Computed values

PBE gives intermetallic AuNi3In4 [#156] (using the AuPd3In4 cell parameters) a density of electronic states g(E) within roughly 0.2 eV on either side of the Fermi level of 0.768 states/eV per atom.
PBE gives Ti3Co3Ge2Si [P-6] an E_form of -0.66 eV/atom.
PBEsol gives gallium aluminum fluoride (GaAl2F9) [#123] a mean atomic volume of 12.7 Å^3/atom.
HSE06@PBE predicts that strontium gallium arsenide (SrGa2As2) [#14] (-3% biaxial strain parallel to (001), zero out-of-plane strain) (remark: doubtful: the k-points may have missed a band edge, or a crossing of bands) has a calculated bandgap of 1.66 eV.
WC predicts that wurtzite zinc monoselenide has a calculated bandgap of 1.04 eV. As measured, it has a band gap of 2.8 eV (wurtzite, 300 K, direct).
PET-OMAD-S (machine-learned potential) predicts that Ge3N8SiSn2 [#8] (remark: without LO-TO splitting) has an ω_max(Γ) of 862 1/cm.
PBE predicts that an ultrathin sheet of molybdenum(IV) selenide has an E_vac − E_VBM of 5.33 eV.
r²SCAN+SOC predicts that Hf5ZrN6 [P-62m] (+2.25% uniaxial strain along [0001], other dimensions held) has a density of electronic states g(E) within roughly 0.4 eV on either side of the Fermi level of 0.273 states/eV per atom.
PBE predicts that hafnium tungsten sulfide (HfWS8) [#89] has an E_form of -0.51 eV/atom.
PBEsol gives wurtzite boron nitride ([0001] axis strained uniaxially by +1.5%) a lowest optical-branch frequency at the BZ center (negative for an imaginary mode) of 466.7 1/cm and an average high-frequency dielectric constant of 4.659. Measurements on unstrained BN (F-43m) find an electronic permittivity of 4.5.
r2SCAN predicts that C2Ge4Si3Sn3 [#25] (biaxial ε∥ = +1%, (100) plane) has a cell length a of 3.767 Å, a cell length b of 3.916 Å, a cell length c of 16.52 Å, a ρ of 5.145 g/cm³, an average nearest-neighbour interatomic distance of 2.316 Å and a minimum first-shell distance around Ge of 2.368 Å.
PBE gives tin molybdenum selenide (SnMoSe4) [#156] (at p = 4 GPa) (remark: doubtful) a density of electronic states g(E) within roughly 0.2 eV on either side of the Fermi level of 0.249 states/eV per atom.
PBEsol gives ordered Mg0.5Zn0.5O [#156] (remark: doubtful: it includes the strain energy of another functional's geometry) an E_form of -2.11 eV/atom.
PBEsol predicts that InAlAs2 [P3m1] (+3.6% uniaxial strain along [0001], other dimensions held) has an E_strain of 12.52 meV atom⁻¹ and a uniaxial stress σ (positive in tension) of 4.275 GPa.
PBEsol gives lithium bisulfide [#40] (applied [001]–[010] shear of +2.25%) an average nearest-neighbour interatomic distance of 1.724 Å, a minimum first-shell distance around S of 1.361 Å and a maximum distance from S to its first-shell neighbors of 1.361 Å.
LDA gives magnesium tin oxide (MgSnO2) [#99] (at p = 4 GPa) a hole effective mass mh* harmonically averaged over directions of 0.623 m_0.
PBE predicts that Ta2Mo2S7Se [P3m1] has a density of electronic states g(E) within roughly 0.4 eV on either side of the Fermi level of 0.324 states/eV per atom.
SevenNet-0 (machine-learned potential) predicts that Ge2N4Si [#11] (biaxial ε∥ = -1.5%, (001) plane) has an E_strain of 5.713 meV atom⁻¹ and an avg. in-plane stress (+ = tension) of -5.217 GPa.
PBE predicts that sodium lithium niobium oxide (NaLiNb2O6) [#146] (applied [0001]–[11-20] shear of +3%) has a calculated bandgap of 4.00 eV.
r2SCAN gives Au8WSSe6 [P3m1] (remark: doubtful: it includes the strain energy of another functional's geometry) an E_form of 0.33 eV/atom.
r2SCAN predicts that trigermanium tetranitride [#159] (biaxial ε∥ = +2%, (0001) plane) has an E_strain of 10.76 meV atom⁻¹ and an avg. in-plane stress (+ = tension) of 7.221 GPa.
LDA predicts that AlInPSb [#160] (biaxial ε∥ = +2%, (0001) plane) has an out-of-plane strain normal to (0001) of -1.139 %.
PBEsol gives orthorhombic perovskite barium metatitanate (biaxial ε∥ = -0.8%, (001) plane) an ε(0) of 115.7. Experiment gives unstrained BaTiO3 (orthorhombic, Amm2) a static permittivity of 800 (213 to 268 K, approximate, below 1e8 Hz).
PBEsol predicts that yttrium manganese oxide (Y2Mn2O7) [#227] has a maximum local spin moment of 2.452 μ_B, a polycrystalline Poisson's ratio ν (Hill average) of 0.270, a polycrystalline longitudinal sound velocity of 8.082 km/s, a transverse elastic wave velocity in the polycrystal of 4.539 km/s and a θD from the mean sound velocity of 679.2 K.